Q: What does r2SCAN give for tetragonal CaGeN (P4/nmm)?
A: The volume is 15.9 Å³/atom.

Task: estimate the r2SCAN result for ScS (P63/mmc).
Answer: net magnetic moment 0.00 μB/atom

Q: What does r2SCAN give for Sc2AsS (R-3m) (spin-orbit: if heavy)?
A: The phonon-limited resistivity at 300 K along the best direction in r2SCAN, with any correction for spin-orbit coupling is 17.14 μΩ cm, the ratio of the highest to the lowest resistivity by direction in r2SCAN, with any correction for spin-orbit coupling is 1.10, the phonon-limited resistivity at 77 K by Ziman's formula in r2SCAN, with any correction for spin-orbit coupling is 1.93 μΩ cm, the rise of the phonon-limited resistivity with temperature at 300 K in r2SCAN, with any correction for spin-orbit coupling is 0.384 % per K, the Drude lifetime of the electrons at 300 K is 11.0 fs and the plasma energy in r2SCAN is 4.93 eV.

Q: What does r2SCAN give for cubic Na2Pd6P (Fm-3m)?
A: The bulk modulus is 116 GPa.

Task: estimate the HSEsol result for monoclinic Pb3TiO5 (P2_1).
Answer: calculated least direct gap 3.71 eV, calculated band gap with spin-orbit coupling 3.28 eV, density 7.87 g/cm³ and energy above competing phases 41 meV/atom

Q: What does Boltzmann equation in the hybrid HSE06, with H's mass set to 16 give for Zn(OH)2 (P212121) (temperature: 300, mass of: H, mass: 16.0)?
A: The share of the lattice thermal conductivity that is tunnelling between modes at 300 K by the Boltzmann equation in HSE06, with one element's mass changed is 5.61 %, the share of the heat-carrying phonons' scattering that is by four-phonon collisions at 300 K by the Boltzmann equation in HSE06, with one element's mass changed is 18.9 %, the free path beyond which half of the heat is carried at 300 K by the Boltzmann equation in HSE06, with one element's mass changed is 34.2 nm, the lattice thermal conductivity along a at 300 K by the Boltzmann equation in HSE06, with one element's mass changed is 3.77 W/(m K), the lattice thermal conductivity along b at 300 K by the Boltzmann equation in HSE06, with one element's mass changed is 3.94 W/(m K) and the lattice thermal conductivity along c at 300 K by the Boltzmann equation in HSE06, with one element's mass changed is 4.54 W/(m K).

Q: What does r²SCAN+rVV10 give for the (310) face of monoclinic C8N2F4 (C2)?
A: The surface energy is 0.13 J/m2.

Task: estimate the r2SCAN result for the (01-12) surface of Sr5Cr5O14 (R-3m).
Answer: surface energy 0.96 J/m2

Q: What does r2SCAN give for rhombohedral RbTbTe2 (R-3m)?
A: The bulk modulus is 30 GPa.

Task: estimate the r2SCAN result for hexagonal Zr3N (P6_322).
Answer: formation energy -1.04 eV/atom

Task: estimate the Boltzmann equation in the hybrid HSE06 result for triclinic LiMn(PO4)(OH) (lithium manganese hydroxyphosphate) (P-1) (temperature: 300) (remark: without scattering by spins).
Answer: mean lattice thermal conductivity at 300 K by the Boltzmann equation in HSE06 5.22 W/(m K), lattice thermal conductivity in its worst direction at 300 K by the Boltzmann equation in HSE06 4.29 W/(m K) and ratio of the best direction's lattice thermal conductivity to the worst's at 300 K by the Boltzmann equation in HSE06 1.49

Q: What does isotropic Eliashberg theory in r²SCAN give for Ti2Zn3Al3 (Pmmm)?
A: The superconducting temperature by isotropic Eliashberg theory is 0.0 K.

Q: What does rev-vdW-DF2 give for rhombohedral IrTe6I3 (R-3c)?
A: The density is 6.45 g/cm³ and the energy above competing phases is -15 meV/atom.

Q: What does r2SCAN give for Y2Tc3Os (P63/mmc)?
A: The bulk modulus is 188 GPa.

Task: estimate the r2SCAN result for monoclinic Sc2Fe2Si2C (C2/m).
Answer: density 4.71 g/cm³, energy above competing phases -11 meV/atom, cohesive energy 5.49 eV/atom and states at Fermi level 0.36 per eV per atom

Q: What does r2SCAN give for tetragonal Ta4Al5 (I4/mmm)?
A: The density is 9.71 g/cm³, the energy above competing phases is 56 meV/atom, the cohesive energy is 5.81 eV/atom and the states at Fermi level is 0.34 per eV per atom.

Q: What does r2SCAN give for orthorhombic Ca2Ni7P4 (Pmn2_1)?
A: The ratio of the second-greatest to the greatest of the three principal plasma energies is 0.61, the share of sunlight that a flat surface absorbs is 45 %, the transmittance of daylight through a film 10 nm thick is 34 %, the plasmonic quality −ε1/ε2 at 633 nm is 0.19, the reflectance at 633 nm is 55 % and the contrast of the reflectance between polarisations at 633 nm is 7 points.

Task: estimate the Boltzmann equation in PET-MAD, on a structure that the potential relaxed and DFT didn't result for AgGaS2 (I-42d) (temperature: 300).
Answer: mean lattice thermal conductivity at 300 K by the Boltzmann equation in a learned potential 0.89 W/(m K), lattice thermal conductivity in its best direction at 300 K by the Boltzmann equation in a learned potential 0.90 W/(m K), lattice thermal conductivity in its worst direction at 300 K by the Boltzmann equation in a learned potential 0.87 W/(m K), ratio of the best direction's lattice thermal conductivity to the worst's at 300 K by the Boltzmann equation in a learned potential 1.04, mean lattice thermal conductivity with one isotope of each element at 300 K by the Boltzmann equation in a learned potential 0.90 W/(m K) and mean width of the phonons, as a share of their frequency, at 300 K by the Boltzmann equation in a learned potential 4.07 %
In experiments on it, the thermal conductivity is 0.015 W/(cm K) (chalcopyrite).

Q: What does r²SCAN+rVV10 give for NaYS2 (R-3m)?
A: The volume is 22.3 Å³/atom.
Measurements on NaYS2 (R-3m) find a volume of 22.49 Å³/atom (302 K, diffraction).

Q: What does r2SCAN give for monoclinic Tb2PdO4 (P2_1/c) (remark: 4f levels left out)?
A: The calculated band gap is 0.60 eV.

Task: estimate the r2SCAN result for rhombohedral Ti5Mo3 (R-3m).
Answer: formation energy -0.09 eV/atom

Task: estimate the r2SCAN result for orthorhombic Zr6MoZn5 (Cmmm).
Answer: shear modulus 45 GPa and Young's modulus 120 GPa

Task: estimate the r²SCAN+U with independent particles and r²SCAN+U's gap result for monoclinic Ti2VO5 (C2/c).
Answer: spread of the onset of absorption between polarisations 0.13 eV, electronic permittivity by independent particles 10.30, absorption coefficient at 589 nm 14.75 per μm and limiting solar efficiency of a film 50 nm thick 12.3 %

Task: estimate the r2SCAN result for SrCaP2 (P-62m).
Answer: density 2.98 g/cm³, energy above competing phases 48 meV/atom and cohesive energy 3.89 eV/atom

Task: estimate the HSE06 result for orthorhombic ordered Mg0.75Zn0.25S (Pmn2_1) (temperature: 300).
Answer: lattice thermal conductivity along c at 300 K by the Boltzmann equation in HSE06 14.43 W/(m K)

Q: What does r²SCAN+rVV10 give for the (013) face of orthorhombic Sc3NiSn2 (Pnma)?
A: The work function is 4.03 eV.

Q: What does r2SCAN give for the (110) face of orthorhombic Sc3IrZn2 (Cmmm)?
A: The surface energy is 1.53 J/m2.

Q: What does HSE06 give for Ca2HgZnS4 (I-42m)?
A: The highest vibration at Γ, without the longitudinal shift, in HSE06 is 294 cm⁻¹, the strength of the strongest infrared line in HSE06 is 1068 km/mol per formula unit, the strength per volume of all the infrared lines in HSE06 is 12.74 km/mol per Å³, the share of the strongest infrared line in the strength of all, in HSE06 is 39 % and the frequency of the strongest infrared line in HSE06 is 221 cm⁻¹.

Task: estimate the r2SCAN result for orthorhombic La2CoSn4 (Amm2).
Answer: volume 26.6 Å³/atom

Task: estimate the r2SCAN result for the (100) face of tetragonal MnNi2In4 (P4/mmm).
Answer: surface energy 1.02 J/m2

Task: estimate the optB86b-vdW result for orthorhombic Pd2Se3 (Pmmn).
Answer: density 6.31 g/cm³, energy above competing phases 56 meV/atom and states at Fermi level 0.11 per eV per atom

Q: What does r2SCAN give for orthorhombic Pr3Cu4Si4 (Immm)?
A: The formation energy is -0.57 eV/atom.